Crystal, Symmetry, Case, measured, Method, Volume [Å³/atom]
BaZrSe3, "R-3, no. 148", -, -, r²SCAN+rVV10, 30.1
ZnGeF6, "R3, no. 146", -, -, HSE06 hybrid DFT, 11.9
MgIn3, Pm-3m, -, -, r2SCAN meta-GGA, 24.3
BiSc(BO3)2, R32, -, -, HSE06 hybrid DFT, 11.5
KAgF3, "Pnma, no. 62", -, "volume 16.09 Å³/atom (293 K, diffraction)", r2SCAN meta-GGA, 16.1
LiLuMo2O8, "I-4, no. 82", -, -, r2SCAN meta-GGA, 11.8
SrThBr6, P-31c, -, -, r²SCAN+rVV10, 39.0
Zr2Te3Cl4, "Cm, no. 8", -, -, r²SCAN+D4, 28.8
LiBa2TiN3, "P4/nmm, no. 129", -, -, r2SCAN meta-GGA, 16.5
FeCl2·2H2O, "Immm, no. 71", -, FeH4Cl2O2 (C2/m): volume 12.06 Å³/atom (diffraction), HSE06+D3, 11.8
ZnCl2, Pbcn, -, ZnCl2 (P21/c): volume 25.10 Å³/atom (diffraction), r2SCAN meta-GGA, 20.2
RbPt4Sb2, "Cmmm, no. 65", -, -, r2SCAN meta-GGA, 23.8
Al2(CN2)3, "C2/m, no. 12", -, -, DFT (PBE), 11.0
FeVO4, "Pnma, no. 62", -, FeVO4 (Cmcm): volume 11.86 Å³/atom (diffraction), r²SCAN+U, 12.0
sodalite-type Ca4Al6O13, -, -, volume 15.12 Å³/atom (diffraction), r2SCAN meta-GGA, 14.8
PbCr3O6, "C2/m, no. 12", -, -, r²SCAN+rVV10, 12.8
Pd2HgSb2, "P3m1, no. 156", NM calculation, -, r²SCAN+rVV10, 21.4
Rb2NdScSe4, "R3m, no. 160", -, -, r²SCAN+rVV10, 29.9
BaLaTe2, P63/mmc, -, -, DFT (PBE), 38.3
YBiSe3, Pna21, -, -, r²SCAN+rVV10, 28.7
NaTi2O4, P1, -, NaTi2O4 (Pnma): volume 10.51 Å³/atom (diffraction), r2SCAN meta-GGA, 12.3
Na2MnTe2, "P3m1, no. 156", -, -, r2SCAN meta-GGA, 29.9
MnNi2As, "Fm-3m, no. 225", -, -, r2SCAN meta-GGA, 12.3
MnCo, "P4/mmm, no. 123", -, -, DFT (PBE), 11.0